* ordered Sn₀.₂₅Si₀.₂₅Ge₀.₅ (space group C2/m): HISS volume 24.4 Å³/atom
* Ag₃H₂F (space group I4/mmm): r2SCAN volume 13.1 Å³/atom
* PbSi₃Ge₄ (space group R3m): BLYP volume 26.3 Å³/atom
* ordered In₀.₇₅Al₀.₂₅Bi (space group P4̄m2): r2SCAN volume 36.9 Å³/atom
* Ge3Sn6C (space group R3m), at 6 GPa: GFN1-xTB (tight binding) volume 23.9 Å³/atom
* La₂S₂Se (space group Immm): r2SCAN+D4+SOC volume 33.1 Å³/atom
* Ta₄Ba₅O₁₅ (space group P3̄m1), uniaxial strain ε = +1.6% along [11̄00]: PBEsol volume 14.2 Å³/atom; vs experimental value: unstrained Ta4Ba5O15 (P-3m1): volume 14.29 Å³/atom (298 K, diffraction)
* Sn₂Rh₃Y (space group P6mm): PBEsol volume 19.3 Å³/atom
* Au₂YBa (space group P4/mmm): AM05 volume 26.1 Å³/atom
* Cr₂WV (space group Fm3̄m): r2SCAN volume 12.9 Å³/atom
* CuPt-ordered In₀.₅Al₀.₅P, uniaxial strain ε = +2% along [0001]: PBEsol volume 23.0 Å³/atom
* Ba2Au4ZnGaIn2 (space group C222): HISS volume 24.9 Å³/atom
* CuAu-ordered copper indium diselenide, +3% isotropic strain within the (001) plane: r2SCAN volume 25.1 Å³/atom; vs experimental value: unstrained CuInSe2 (I-42d): volume 24.29 Å³/atom (diffraction)
* Zn₂BeSeTe₂ (space group P3m1): PET-OMat-S+D3(BJ) (machine-learned potential) volume 24.1 Å³/atom
* GaYN₂ (space group P2/m): PET-MAD-S 1.6 (machine-learned potential) volume 12.2 Å³/atom
* NiAl2 (space group I4/mcm): MACE-MPA-0 (machine-learned potential) volume 14.0 Å³/atom
* TaNi5 (space group P-62m), -4.5% uniaxial strain along [0001]: OFR2 volume 11.2 Å³/atom
* AlHf₂C (space group R3m): SevenNet-0 (machine-learned potential) volume 16.8 Å³/atom
* SrKCO₃F (space group P6̄m2): r2SCAN volume 16.1 Å³/atom; vs experimental value: volume 16.07 Å³/atom (293 K, diffraction)
* ordered Cs₀.₂K₀.₄Rb₀.₄F (space group C2/m), uniaxial strain ε = -1% along [001]: PBEsol volume 21.5 Å³/atom
* CuKTe (space group Cmcm): SevenNet-l3i5 (machine-learned potential) (remark: doubtful: it relaxed to a cell whose proportions differ from the given one's by over 8%) volume 39.6 Å³/atom; vs experimental value: CuKTe (P63/mmc): volume 28.57 Å³/atom (diffraction)
* Ti6Nb2VZn3 (space group Cmmm), -2.4% biaxial strain in the (001) plane: PET-OMat-S (machine-learned potential) volume 16.2 Å³/atom
* Rh₂CuYC (space group P4/mmm): PET-OMat-S (machine-learned potential) volume 14.4 Å³/atom
* ordered Hf₁.₅Ti₀.₅Pd (space group P4mm): PBEsol volume 18.0 Å³/atom
* AlInZnS₄ (space group I4̄), +3% isotropic strain within the (100) plane: PET-OMat-S (machine-learned potential) volume 24.0 Å³/atom
* Li2YRhO4 (space group P2/m): r2SCAN volume 10.5 Å³/atom
* In₃MgO (space group Pm3̄m): MACE-MPA-0 (machine-learned potential) volume 20.3 Å³/atom
* FePbO₃ (space group Pm3̄m): rSCAN volume 11.4 Å³/atom
* La3FeSb (space group P4mm): LDA volume 26.6 Å³/atom
* InAlZnTi₃ (space group I4/mmm): HSE12s volume 16.8 Å³/atom
* triniobium aluminide (space group P4/mmm): r2SCAN volume 17.5 Å³/atom
* chalcopyrite MgSnAs2 (space group I-42d): HSE06 volume 27.7 Å³/atom